HSE06 gives ordered Mg0.5Hg0.5SiP2 (I-4) a calculated least direct gap of 2.20 eV.
HSE06 gives ScTe2 (Pnma) a calculated least direct gap of 1.13 eV.
r2SCAN predicts that ordered HgSe0.5S0.5 (P3_121) has a calculated least direct gap of 1.55 eV and a calculated band gap with spin-orbit coupling of 1.52 eV.
r²SCAN+U predicts that barium cobalt arsenate (BaCo2(AsO4)2) (R-3) has a calculated least direct gap of 3.37 eV and a calculated band gap with spin-orbit coupling of 2.95 eV.
HSE06+D3 gives AlGeTe3 (P-31m) a calculated least direct gap of 1.55 eV, a calculated band gap with spin-orbit coupling of 1.13 eV, a density of 5.78 g/cm³ and an energy above competing phases of -18 meV/atom.
HSE06 predicts that LaCdPO (P4/nmm) has a calculated least direct gap of 2.19 eV, a calculated band gap with spin-orbit coupling of 2.15 eV, a density of 6.22 g/cm³ and an energy above competing phases of 14 meV/atom.
r²SCAN+U gives barium calcium vanadium oxide (BaCaV2O7) (Pnma) a calculated least direct gap of 3.67 eV.
HSE06 gives anti-CdCl2-type Cs2O (R-3m) a calculated least direct gap of 2.92 eV and a calculated band gap with spin-orbit coupling of 2.26 eV. In experiments on Cs2O (R-3m), the smallest direct gap is 2.2 eV (powder, 4.2 K, optical absorption) and the band gap is 2.0 eV.
HSE06 gives ZrSi2O6 (C2/c) a calculated least direct gap of 6.96 eV, a density of 3.49 g/cm³ and an energy above competing phases of 48 meV/atom.
HSE06 gives magnesium lead phosphide (MgPbP2) (I-42d) a calculated least direct gap of 1.12 eV.
HSE06 gives enargite-type Cu3SbS4 a calculated least direct gap of 0.48 eV and a calculated band gap with spin-orbit coupling of 0.48 eV. Measurements on Cu3SbS4 (famatinite, I-42m) find a band gap of 0.74 eV (298 K).
HSE06 gives BaPdP2O7 (P-1) a calculated least direct gap of 3.61 eV and a calculated band gap with spin-orbit coupling of 3.55 eV.
HSE06 predicts that thallium vanadium oxide (TlV3O8) (P2_1/m) has a calculated least direct gap of 3.35 eV, a density of 4.60 g/cm³ and an energy above competing phases of 4 meV/atom.
HSE06 predicts that Li2HgSiSe4 (Pmn2_1) has a calculated least direct gap of 2.45 eV.
HSE06 gives calcium yttrium aluminate (CaYAlO4) (R3m) a calculated least direct gap of 5.36 eV and a calculated band gap with spin-orbit coupling of 5.13 eV.
HSE06+D3 predicts that GeSb4Te6S (P-3m1) has a calculated least direct gap of 0.28 eV, a calculated band gap with spin-orbit coupling of 0.06 eV, a density of 6.64 g/cm³ and an energy above competing phases of 17 meV/atom.
HSE06 predicts that Al2Se2S (Cc) has a calculated least direct gap of 3.68 eV and a calculated band gap with spin-orbit coupling of 3.66 eV.
HSE06 gives SrCaLaBiO6 (Pc) a calculated least direct gap of 4.23 eV.
HSE06 predicts that magnesium zinc arsenide (Mg2ZnAs2) (P3m1) has a calculated least direct gap of 1.46 eV and a calculated band gap with spin-orbit coupling of 1.07 eV.
HSE06 gives Fe5(PO4)4 (P-1) a calculated least direct gap of 1.44 eV, a density of 3.51 g/cm³ and an energy above competing phases of 7 meV/atom.
HSE06 predicts that cubic zirconium oxide sulfide has a calculated least direct gap of 4.24 eV and a calculated band gap with spin-orbit coupling of 3.49 eV.
r2SCAN predicts that Sc3GaO6 (Ia-3) has a calculated least direct gap of 3.28 eV.
HSE06 predicts that potassium zinc tin phosphide (K2Zn3SnP4) (Cm) has a calculated least direct gap of 0.91 eV and a calculated band gap with spin-orbit coupling of 0.91 eV.
HSE06 predicts that double perovskite Ca2InTaO6 has a calculated least direct gap of 5.90 eV, a calculated band gap with spin-orbit coupling of 5.64 eV, a density of 6.28 g/cm³ and an energy above competing phases of -8 meV/atom.
HSE06 predicts that strontium gallium tantalate (Sr2GaTaO6) (I4/m) has a calculated least direct gap of 5.69 eV and a calculated band gap with spin-orbit coupling of 5.59 eV.
HSE06+D3 gives WS2 (P63/mmc) a calculated least direct gap of 2.40 eV, a density of 8.19 g/cm³ and an energy above competing phases of -911 meV/atom. Experimentally, it has a smallest direct gap of 2.0 eV (300 K, A exciton transition energy, exciton binding not added) and a density of 7.5 g/cm³ (tungstenite, hexagonal, 283 K).
HSE06 predicts that thallium mercury chloride (Tl2HgCl8) (C2/m) has a calculated least direct gap of 2.79 eV and a calculated band gap with spin-orbit coupling of 2.60 eV.
HSE06 gives Cu2HgSnTe2Se2 (C2) a calculated least direct gap of 0.34 eV and a calculated band gap with spin-orbit coupling of 0.21 eV.
HSE06 predicts that calcium magnesium tungstate (Ca2MgWO6) (P2_1/c) has a calculated least direct gap of 5.05 eV, a calculated band gap with spin-orbit coupling of 4.88 eV, a density of 5.52 g/cm³ and an energy above competing phases of -7 meV/atom.
HSE06+D3 gives PdPS (Pbcn) a calculated least direct gap of 1.97 eV, a calculated band gap with spin-orbit coupling of 1.75 eV, a density of 5.44 g/cm³ and an energy above competing phases of -67 meV/atom. Measurements on PdPS (Pbcn) find a band gap of 1.4 eV (single crystal, 300 to 450 K, thermal gap, twice the activation energy, resistivity vs temperature), an optical gap of 1.38 eV (single crystal, 298 K, optical transmission) and a density of 5.23 g/cm³ (single crystal, from lattice constants, X-ray diffraction).
HSE06 gives AgZn2O(BO3) (P2_1/c) a calculated least direct gap of 3.03 eV.
HSE06 predicts that silver magnesium gallium telluride (AgMg2GaTe4) (I-42m) has a calculated least direct gap of 2.13 eV.